DFT results

1. vacancy-ordered double perovskite cesium hexachlorostannate: SevenNet-0 (machine-learned potential) enthalpy of formation -1.62 eV atom⁻¹
2. Si4GeC3 (P3m1): DFT-r2SCAN density of states N(E) averaged over approximately E<sub>F</sub> ± 0.4 eV 0.191 states/eV per atom
3. WSSe (P-3m1), sheet, 1 layer: DFT-PBEsol hole effective mass (harmonic mean over directions) 0.449 m0
4. YScAs<sub>2</sub> (P4/mmm, tetragonal): PBE+SOC calculated band-gap energy 0.00 eV
5. V5B2Si (I4/mcm): DFT-PBEsol lattice constant a 5.740 angstrom, lattice parameter c 10.68 angstrom, calculated density 5.745 g/cm³, mean nearest-neighbor separation 2.172 angstrom, avg. distance from Si to its 10 NNs 2.494 angstrom; vs observed: a = 5.81, c = 10.79 Å (diffraction)
6. rutile TiO2 (P42/mnm), (110) surface, 13.0 Å film: Buckingham (force field) γ<sub>surf</sub> 1.77 J/m2; vs observed: TiO2 (rutile, P42/mnm): mean surface energy = 2.2 J/m² (surface enthalpy)
7. CdO (F-43m), (110) surface, 3.5 Å film: DFT-r2SCAN conduction band minimum below the vacuum level 4.60 eV
8. Rb<sub>2</sub>AgInBr<sub>6</sub> (Fm-3m, cubic): DFT-PBEsol lattice constant a 10.86 angstrom, calculated density 4.530 g/cm³, mean nearest-neighbor separation 2.921 angstrom, avg. distance from Br to its 2 NNs 2.714 angstrom